Simulation summary

With PET-MAD-S 1.6+D3(BJ) (machine-learned potential), we obtain for orthorhombic silicon diselenide a volume of 28.1 Å³ per atom. Experimentally, it has a volume of 28.25 Å³/atom (diffraction).
Calculations on face-centered cubic iridium with SCAN yield a volume of 13.8 Å³ per atom. In the lab, it shows a volume of 14.15 Å³/atom (diffraction).
With r2SCAN, we obtain for RhNb [P4/mmm, #123] a volume of 15.7 Å³ per atom. When it is measured, the volume is 15.38 Å³/atom (diffraction).
Calculations on beta-indium(III) selenide with PBE+D3(BJ) yield a volume of 24.8 Å³ per atom. Experiment gives In2Se3 (R-3m) a volume of 27.85 Å³/atom (diffraction).
Calculations on Al₂GaP₃ [Cmc2₁, #36] (Cmc21 configuration, 44% heteroatomic pairs) with MACE-MPA-0 (machine-learned potential) yield a volume of 20.9 Å³ per atom.
Calculations on ZnHgSSe [P3m1] (at 1.5 GPa) with PBE yield a volume of 24.6 Å³ per atom.
Calculations on Ru2RhCo [P2/m] with PBE yield a volume of 13.2 Å³ per atom.
With PBEsol, we obtain for cubic calcium titanate [Pm-3m, #221] a volume of 11.3 Å³ per atom. In experiments on CaTiO3 (Pnma), the volume is 11.18 Å³/atom (diffraction).
Calculations on Li4Hf2SiGeO10 [P-4m2] with PBE yield a volume of 11.4 Å³ per atom.
With PET-OMat-S (machine-learned potential), we obtain for MoHfC₂ [R-3m, #166] a volume of 11.3 Å³ per atom.
Calculations on face-centered cubic nickel ((111)-plane biaxial strain: +1.5%) with PBEsol yield a volume of 10.6 Å³ per atom. Experiment gives unstrained Ni (Fm-3m) a volume of 10.94 Å³/atom (diffraction).
With rigid-ion Morse (force field), we obtain for BST50 [P4/mmm, #123] (+2.4% [100] uniaxial strain) a volume of 12.6 Å³ per atom.
Calculations on lanthanum nickel borocarbide [I4/mmm, #139] with PET-OMat-S (machine-learned potential) yield a volume of 11.7 Å³ per atom.
Calculations on BiSb₃Se₃Te₃ [Cm, #8] with optB88-vdW yield a volume of 32.2 Å³ per atom.
Calculations on NiCo₂RuSi₈ [P2/m, #10] ((100)-plane biaxial strain: -3.6%) with SevenNet-l3i5 (machine-learned potential) yield a volume of 13.2 Å³ per atom.
Calculations on WTaSi₂ [Pmmm, #47] (under an applied pressure of 3 GPa) with PET-OMat-S (machine-learned potential) yield a volume of 14.9 Å³ per atom.